DFT results

LuYCr2O8 (No. 119) | r²SCAN+U (remark: the magnetic order is undecided) | magnetic moment per atom: 0.17 μB per atom
LiAgCl2 (No. 186) | r2SCAN | magnetic moment per atom: 0.00 μB per atom
Cs2Ba3SiCl4 (No. 71) | HSEsol | magnetic moment per atom: 0.00 μB per atom
Ba2AlTaN4 (No. 82) | r2SCAN | magnetic moment per atom: 0.00 μB per atom
K2ReI6 (Fm-3m) | r2SCAN | magnetic moment per atom: 0.00 μB per atom
SrCu2In3 (No. 191) | r2SCAN | magnetic moment per atom: 0.00 μB per atom
NiHf(BO3)2 (No. 148) | PBE | magnetic moment per atom: 0.00 μB per atom
SrCeF6 (No. 38) | r²SCAN+rVV10 | magnetic moment per atom: 0.00 μB per atom
Be4SiN4 (P63mc) | r2SCAN | magnetic moment per atom: 0.00 μB per atom
copper(II) tantalate (No. 136) | r2SCAN | magnetic moment per atom: 0.11 μB per atom
MnNiSi (Pnma) | PBE | magnetic moment per atom: 0.93 μB per atom [lab value: net moment 0.873 μB/atom]
BN2S2OF7 (P21/m) | r²SCAN+D4 | magnetic moment per atom: 0.00 μB per atom